DFT results

At the DFT-PBEsol level, ScCoP in Pnma shows a spin polarisation of the current, negative for the minority spin of 0.0 %.

In experiments on LaCo2Si2 (I4/mmm), the volume is 16.27 Å³/atom (diffraction). At the DFT-r2SCAN level, ThCr2Si2-type LaCo2Si2 shows a volume of 16.2 Å³/atom.

At the DFT-r2SCAN level, Cd2SiS4 in I-42m shows a density of 3.65 g/cm³, an energy above competing phases of -1 meV/atom and a cohesive energy of 3.46 eV/atom.

As measured, GeI2 (P-3m1) has a band gap of 2.59 eV (optical measurement). According to DFT-HSE06, GeI2 in R-3m has a computed band gap of 2.62 eV.

At the DFT-r2SCAN level, CaSn2 in P63mc shows a net magnetic moment of 0.00 μB/atom.

At the r2SCAN+rVV10 level, 4H-PbI2 in P63mc shows a lowest optical vibration of 15 cm⁻¹ and a top vibration frequency of 127 cm⁻¹.

At the DFT-r2SCAN level, Zn2AlSbSe2 in Imm2 shows a mean electron effective mass of 0.14 m_e.

According to DFT-r2SCAN, Lu3MgPd4 in Im-3m has a volume of 19.0 Å³/atom.

According to DD-RSH-CAM with spin-orbit coupling, AgBiSCl2 in Cmcm has a computed band gap of 2.10 eV.

At the DFT-r2SCAN level, Si12O23 in C2 shows a mean electron effective mass of 0.86 m_e.

According to r2SCAN+rVV10, Hf3Ni3Sb4 in I-43d has a formation energy of -0.63 eV/atom.

At the DFT-r2SCAN level, sodium fluoborate (NaBF4) in Pmn21 shows an electronic permittivity of 1.74, a lowest optical vibration at Γ of 65 cm⁻¹ and a highest vibration at Γ, with the longitudinal shift of 1189 cm⁻¹.

According to r2SCAN+rVV10, Na2AlF5 in P4/mmm has a density of 2.70 g/cm³ and a cohesive energy of 4.70 eV/atom.

According to r2SCAN+rVV10, tin antimonide (SnSb) in P-3m1 has a formation energy of 0.00 eV/atom.

At the r2SCAN, with polar phonons by Feynman's polaron level, Ba2CaP2 in Ibam shows a mass of the electrons' large polaron of 0.473 mₑ and a mass of the holes' large polaron of 0.575 mₑ.

At the DFT-r2SCAN level, Li4CdN2 in Immm shows a computed band gap of 0.86 eV.

According to an independent-particle absorption spectrum (r2SCAN+rVV10, shifted to G0W0's gap), NaTaTe2 in P63/mmc has a computed height of the onset of absorption above the band gap of 0.35 eV.

According to DFT-r2SCAN, Ca4AsCl5 in Cmmm has a net magnetic moment of 0.00 μB/atom.

At the rev-vdW-DF2 level, BaPo2 in P42/mnm shows a volume of 50.3 Å³/atom.

According to DFT-PBEsol, LiPdH2 in P4/mmm has a phonon-limited resistivity at 300 K of 8.6 μΩ cm.

At the r2SCAN+rVV10 level, palladium dibromide (PdBr2) in Pnnm shows a computed band gap of 0.56 eV.

According to r2SCAN, of the electrons alone, at long wavelengths, TaRuAs in F-43m has a refractive index of 4.239 and a birefringence of 0.000.

According to DFT-r2SCAN, Na2ThTi3O9 in P21/c has an electronic permittivity of 5.61, a lowest optical vibration of 58 cm⁻¹, a highest vibration at Γ, with the longitudinal shift of 858 cm⁻¹, a largest principal Born charge of Ti of 8.36 e and a largest principal refractive index of 2.39.

According to AMSET (r2SCAN's bands fitted to HSE06's, with spin-orbit coupling), KNaNb2N4 in I-4 (temperature: 300, bands: hse06, carriers: holes, doping: 19) has a Seebeck coefficient with 10¹⁹ holes per cm³ at 300 K by AMSET of 385 μV/K, a peak power factor with holes at 300 K by AMSET of 15.5 μW/(cm K²) and a peak figure of merit with holes at 300 K for an assumed lattice of 0.32.

According to DFT-r2SCAN, CaYb2Ga2H2 in I4/mmm has a volume of 18.4 Å³/atom.

At the r2SCAN+rVV10 level, TaOF3 in Cmcm shows a formation energy of -3.45 eV/atom.

At the r2SCAN+rVV10 level, BiSbCl6 in Fddd shows a density of 3.91 g/cm³, an energy above competing phases of 70 meV/atom and a cohesive energy of 2.74 eV/atom.

At the r2SCAN+rVV10 level, RbAuC4 in P6/mmm shows a volume of 17.6 Å³/atom.

According to DFT-PBE, YCd2 in I4/mmm has a net magnetic moment of 0.00 μB/atom.

At the DFT-r2SCAN level, tetragonal LiYO2 in I41/amd shows an electronic permittivity of 3.53, a lowest optical vibration of -56 cm⁻¹ and a highest vibration at Γ, with the longitudinal shift of 697 cm⁻¹.

According to DFT-HSE06, Y2Bi4O9 in C222 has a formation energy of -1.94 eV/atom.

At the r2SCAN+rVV10 level, KGe5As5P2 in C2/m shows a static dielectric constant of 12.8.